1T-HfSe2, 2D sheet, 4-layer-thick film; DFT (LDA); cleaving energy: 0.2 J/m^2
tetragonal SrTiO3; PBE0; calculated bandgap: 4.1 eV [measured: band gap 3.26 eV (perovskite, single crystal, 3 K, optical absorption)]
orthorhombic CaTiO3 (001) surface (Pnma), 8.0 Å thin film; DFT-r2SCAN (remark: doubtful: it includes the strain energy of another functional's geometry); surface formation energy: 1.2 J/m^2
NaBiSSe (R3m); PET-OMat-S (machine-learned potential); lowest ω_opt(Γ) (< 0 if imaginary): 75.12 cm⁻¹
Ta2PbSiGe4 (P-42m); DFT-PBE; cell volume per atom: 27 Å3/atom
CrTaO4 (I41md); PBE+U; net magnetization: 0.5 μB/atom
InAlAs2 (P3m1); DFT (LDA); cell volume per atom: 25 Å3/atom
rock-salt HfC; vdW-DF2 (remark: doubtful: it includes the strain energy of another functional's geometry); formation energy from the elements: -1.0 eV/atom [measured: formation enthalpy -55 kcal/mol (cubic face-centered)]
SrEuGe4 (I-4m2); DFT-PBEsol; net magnetization: 1.1 μB/atom
Bi2SeTe2 (R3m); DFT-HSE06; calculated bandgap: 0.7 eV [measured: Bi2SeTe2 (R-3m): band gap 0.3 eV (n-type)]
CuSeS (Pca21); PET-OMAD-S (machine-learned potential); formation energy from the elements: -0.1 eV/atom
NaLiSb2Se4 (010) surface (Cm), 11.5 Å thin film; SCAN (remark: doubtful: it includes the strain energy of another functional's geometry); surface formation energy: 0.2 J/m^2
In5AlPAs5 (P1), neutral P-on-As antisite (site 2 of 5), 24-atom cell, from the pure elements; PBEsol+D3 (remark: doubtful: it includes the strain energy of another functional's geometry); formation enthalpy: 0.0 eV
Cu3AgBr4 (P-43m); DFT-PBEsol; incompressibility: 49 GPa
Hf2InC MAX phase, at a (0001) biaxial strain of +1.5%, indices referred to the ordered structure's axes; DFT-PBE; D(E) averaged from about 0.4 eV below to about 0.4 eV above E_F: 0.282 states/eV per atom
Hf3Se5S (P31m), sheet, 1 layer; r2SCAN+D3(BJ); conduction band minimum below the vacuum level: 4.9 eV
β-tin Si (001) surface (I41/amd), 7.9 Å thin film; WC; D(E) averaged from about 0.4 eV below to about 0.4 eV above E_F: 0.411 states/eV per atom
LiMgN, thin film exposing the (101) face, t ≈ 12 Å, outermost Li atoms replaced with Ag; rev-vdW-DF2 (remark: doubtful: the gap is so narrow that the bands may be crossed or inverted); calculated bandgap: 0.1 eV
HfZr4C2N3 (Cm), P atom occupying a C lattice site (next to 2 Hf and 4 Zr), 1 in every 6 substituted; DFT-PBE; substitutional energy: 1.2 eV
SiGe (10-10) surface (P63mc), hydrogen-terminated film, 6.8 Å thick; HSE06@PBE; calculated E_g (direct): 1.696 eV
D019 WCo3 (0001) surface, 8.2 Å thin film; DFT-PBE; surface formation energy: 2.7 J/m^2
NiMoP2 (P63/mmc), (11-20) surface, 5.0 Å film; DFT-PBEsol; D(E) averaged from about 0.2 eV below to about 0.2 eV above E_F: 0.398 states/eV per atom
Cd4HgTe5 (11-20) surface (R3m), 6.9 Å thin film; PW91; IP: 5.1 eV
HgTl2C2 (P-3m1); WC; D(E) averaged from about 0.4 eV below to about 0.4 eV above E_F: 0.519 states/eV per atom